DFT results

| crystal | symmetry | case | method | remark | result | experimental value |
|---|---|---|---|---|---|---|
| Sr3Au8Sn3 | Pnnm, #58 | - | DFT-r2SCAN | - | volume 23.3 Å³ per atom | volume 22.72 Å³/atom (273 K, diffraction) |
| BeCdSn2P4 | I-4, #82 | (123) facet | DFT-r2SCAN | may be polar | surface energy 0.87 J/m² | - |
| Sr2HgIn3 | Cm, #8 | - | DFT-r2SCAN | - | magnetic moment 0.00 μB per atom | - |
| LiBa4Sb3O12 | Im-3m, #229 | - | DFT-HSE06 | - | theoretical band gap 3.51 eV | - |
| In2BiP | I-42d | - | HSE06+D3 | - | formation energy -0.09 eV per atom | - |
| Sc2Rh5Sb | Pbam, #55 | - | DFT-r2SCAN | - | spin polarisation of the current, negative for the minority spin 0.00 %; lowest plasma frequency of any direction 2.50 eV; highest plasma frequency of any direction 3.39 eV; resistivity times mean free path 19.1 10⁻¹⁶ Ω m²; resistivity times mean free path, along the best axis 15.4 10⁻¹⁶ Ω m²; resistivity times mean free path, along the worst axis 25.6 10⁻¹⁶ Ω m² | - |
| InAlO3 | P63/mmc, #194 | gap: HSE06, wavelength: 589, thickness: 500 | r²SCAN with independent particles and HSE06's gap, at 589 nm | - | refractive index at 589 nm, if that lies below the direct gap 1.87; birefringence at 589 nm, if that lies below the direct gap 0.042 | - |
| BiGeTe3 | P-31m | (0001) surface | r²SCAN+D4 | - | ionization energy 5.26 eV | - |